DFT results

formula & symmetry & system & functional & remark & volume [Å³/atom] & lab value \\
\hline
InP & P$\bar{6}$m2, hexagonal & - & GFN1-xTB (tight binding) & - & 20.7 & InP (F-43m): volume = 25.41 Å³/atom (diffraction) \\
Sn$_{5}$Ge$_{3}$O$_{8}$ & Cm, monoclinic & - & rev-vdW-DF2 & doubtful: the cell's symmetry or starting geometry may have kept it from a lower structure & 16.7 & - \\
InAl$_{7}$P$_{8}$ & R3m, rhombohedral & - & PET-MAD-S 1.6 (machine-learned potential) & - & 21.1 & - \\
Hf$_{3}$P$_{2}$S$_{3}$ & P$\bar{6}$2m, hexagonal & - & PET-OMat-S (machine-learned potential) & - & 19.6 & - \\
Sn$_{3}$P$_{2}$ & Pn$\bar{3}$m, cubic & - & LDA & - & 26.9 & - \\
Ge$_{3}$Si & P$\bar{6}$m2, hexagonal & +3% uniaxial strain along [0001] & LDA & - & 22.2 & - \\
Ni2Ag3Cu2Ga & Pmmm & - & PET-OMat-S (machine-learned potential) & - & 14.1 & - \\
Bi$_{2}$O$_{2}$Te & I4/mmm, tetragonal & - & PBEsol & - & 19.9 & - \\
wurtzite InAs & P63mc & - & optB88-vdW & - & 29.5 & InAs (F-43m): volume = 27.79 Å³/atom (diffraction) \\
PdCd$_{2}$Zn & Pmm2, orthorhombic & - & MACE-MPA-0 (machine-learned potential) & - & 17.9 & - \\
PdAuBi8 & C222 & -1.5% uniaxial strain along [010] & PET-OMat-S (machine-learned potential) & - & 29.3 & - \\
beta-SnF$_{2}$ & P2$_{1}$2$_{1}$2$_{1}$, orthorhombic & - & rev-vdW-DF2 & - & 17.3 & volume = 18.11 Å³/atom (diffraction) \\